DFT results

At the r2SCAN+rVV10 level, Ba2ClCsI4 (I4/mcm) shows a computed band gap of 3.92 eV. According to DFT-HSE06, INbSe (F-43m) has a computed band gap of 1.01 eV. At the HSE06+D3 level, LiBeAs (Pnma) shows a computed band gap of 1.53 eV. At the DFT-HSE06 level, NaPF6 (R-3) shows a computed band gap of 10.13 eV. At the G0W0 with spin-orbit coupling level, P2S6Tl2 (Immm) shows a computed band gap of 3.01 eV. At the r2SCAN+rVV10 level, Bi4O13Re2 (P-1) shows a computed band gap of 3.00 eV. At the DFT-HSE06 level, NaAuSe (Pmma) shows a computed band gap of 2.08 eV. At the DFT-r2SCAN level, TlBH4 (P42/nmc) shows a computed band gap of 3.98 eV. At the DFT-HSE06 level, NiAs-type MgSe shows a computed band gap of 3.38 eV. Experiment gives MgSe (zinc blende, F-43m) a band gap of 4.05 eV (300 K). According to DFT-HSE06, Ba3PbS4 (Pm-3m) has a computed band gap of 2.27 eV. According to DD-r2SCANH with spin-orbit coupling, CoCu2O4Rh (R-3m) has a computed band gap of 1.71 eV. At the DFT-r2SCAN level, Nb2O5 (I-4m2) (spin-restricted) shows a computed band gap of 1.97 eV. Experiment gives Nb2O5 (phase not stated) a band gap of 3.4 eV (approximate). At the DFT-HSE06 level, H4K4O (Cm) shows a computed band gap of 4.80 eV. At the DFT-r2SCAN level, Hf3TaC4 (R-3m) shows a computed band gap of 0.00 eV. According to DFT-r2SCAN, Th2B (R-3m) has a computed band gap of 0.00 eV. According to DFT-r2SCAN, Be2NiRu (Fm-3m) has a computed band gap of 0.00 eV. At the DFT-HSE06 level, half-Heusler FeSbTa shows a computed band gap of 1.59 eV. Experimentally, it has a band gap of 0.53 eV (room-temperature FTIR reflectance). According to DFT-HSE06, Ba2ClLaN2 (P-3m1) has a computed band gap of 1.61 eV. At the DFT-HSE06 level, Ca2S3Sn (P21/c) shows a computed band gap of 1.78 eV. According to DFT-r2SCAN, SrIr2Ge2 (I4/mmm) has a computed band gap of 0.00 eV. According to DFT-HSE06, InLaS2 (R-3m) has a computed band gap of 1.97 eV. At the HSE06 with spin-orbit coupling level, K2SiP2 (Ibam) shows a computed band gap of 1.98 eV. At the DFT-r2SCAN level, LuMnSb (R3m) shows a computed band gap of 0.00 eV. According to DFT-r2SCAN, IrRu (R-3m) has a computed band gap of 0.00 eV. At the DFT-HSE06 level, O3PbTi (Amm2) shows a computed band gap of 3.29 eV. According to DFT-HSE06, Br5KSn2 (I4/mcm) has a computed band gap of 3.06 eV. According to DFT-HSE06, NaTaN2 (P2/c) has a computed band gap of 2.33 eV. According to DFT-r2SCAN, C2Na2O4 (Fddd) has a computed band gap of 3.94 eV. At the DFT-HSE06 level, Bi2CaO9Sb2 (Fmm2) shows a computed band gap of 2.47 eV. According to rev-vdW-DF2, BrPS (Pbcm) has a computed band gap of 2.27 eV. According to DFT-HSE06, alpha-CsPbI3 (Pm-3m) has a computed band gap of 1.76 eV. At the DFT-r2SCAN level, KPo2 (Fd-3m) shows a computed band gap of 0.00 eV.